Calculated properties

halite (ClNa), at 3 GPa / r²SCAN / melting temperature T<sub>m</sub> 1492 K; vs measured: ClNa (Fm-3m) at ambient pressure: melting point = 800 °C, or 1073 K (approximate, rounded value)
Mg<sub>2</sub>Pb (space group Fm-3m, #225) / r²SCAN / melting temperature T<sub>m</sub> 887.9 K; vs measured: melting point = 549 °C (antifluorite, congruent)
CdLi<sub>2</sub>Se<sub>4</sub>Sn (space group I-42m, #121) / GGA-PBEsol / melting temperature T<sub>m</sub> 742.8 K
rocksalt ClRb (space group Fm-3m, #225), at 1.5 GPa / r²SCAN / melting temperature T<sub>m</sub> 1099 K; vs measured: ClRb (Fm-3m) at ambient pressure: melting point = 715 °C, or 988 K
rocksalt BaS, at 1 GPa / r²SCAN / melting temperature T<sub>m</sub> 2568 K; vs measured: BaS (cubic, Fm-3m) at ambient pressure: melting point = 2473 K
rocksalt BrLi, at 3 GPa / r²SCAN / melting temperature T<sub>m</sub> 1259 K; vs measured: BrLi (Fm-3m) at ambient pressure: melting point = 823 K (evaluated literature value)
chalcopyrite AgGaSe2 (space group I-42d) / r²SCAN / melting temperature T<sub>m</sub> 1118 K; vs measured: melting point = 856 °C (chalcopyrite)
rhombohedral Sb, at 3 GPa / GGA-PBEsol / melting temperature T<sub>m</sub> 757.2 K; vs measured: Sb (R-3m) at ambient pressure: melting point = 905 K (approximate)
rocksalt ClLi (space group Fm-3m, #225) / r²SCAN / melting temperature T<sub>m</sub> 782.1 K; vs measured: melting point = 614 °C, or 887 K (cubic)
rocksalt ClK, at 4 GPa / r²SCAN / melting temperature T<sub>m</sub> 1297 K; vs measured: ClK (rock-salt, Fm-3m) at ambient pressure: melting point = 770 °C, or 1043 K
epsilon-CoSi, at 8 GPa / r²SCAN / melting temperature T<sub>m</sub> 2238 K; vs measured: CoSi (B20, P213) at ambient pressure: melting point = 1733 K
BiS<sub>2</sub>Tl (space group R-3m, #166), at 2 GPa / r²SCAN / melting temperature T<sub>m</sub> 1227 K; vs measured: BiS2Tl (R-3m) at ambient pressure: melting point = 740 °C